First-principles data

When NaPTeO5 (P-1) is measured, the band gap is 3.83 eV (powder, 298 K, UV-vis-NIR diffuse reflectance). DFT (r2SCAN) gives NaPTeO5 (P-1) a theoretical smallest valence-to-conduction band separation at the same k-point of 4.38 eV.

DFT (r2SCAN) predicts that LiPt3B (P-62m) has a formation energy of -0.4 eV/atom.

r2SCAN+rVV10 gives Nb8Ba3O13 (#65) a D_calc of 7.06 g/cm^3, a formation energy with respect to competing phases of 36 meV per atom, a cohesive energy of the solid of 6.82 eV/atom and a DOS(E_F) of 0.27 per eV per atom.

DFT (r2SCAN) predicts that interstitial H in Y2ThPd (Pnma) has a binding energy E_b of one inserted H atom of 0.98 eV, a V(host + one H atom) − V(host) of 6.1 Å³ and a change in total magnetization of the cell upon insertion of one H atom of 1.61 μ_B.

DFT (r2SCAN) gives InRu2Th2 (#127) a cell volume per atom of 22 Å^3/atom.

DFT (r2SCAN) predicts that GaRh2La2 (#71) has a cell volume per atom of 22 Å^3/atom.

VASP (PBEsol) predicts that Be-doped GaP (8×10¹⁶ cm⁻³) under +0.6% strain (remark: the next with an even envelope) has an energy gap to the next level of 31.3 meV.

DFT (r2SCAN) predicts that Ho2Ni2Al (Immm) (remark: 4f moments left out) has a magnetization M of 0.0 μ_B/atom.

DFT (r2SCAN) gives the (0001) GaPt3Te2 surface (#194) an electron work function of 4.2 eV.

r2SCAN with broken-symmetry determinants predicts that the neutral OV center in 3C-SiC under (+1, +1, −1)% strain has a singlet–triplet gap (E_S − E_T) of 0.18 eV.

VASP (LAK) gives MgCd3S3Te on −1.15%-strained GaIn3As4 (cation first) (remark: positive if it keeps its carrier in the second material) a valence-band lineup of 1.40 eV and a ΔE_c of -0.300 eV.

r2SCAN+rVV10 gives the (0001) PbBr2 surface (#164) an ionization energy of 7.2 eV.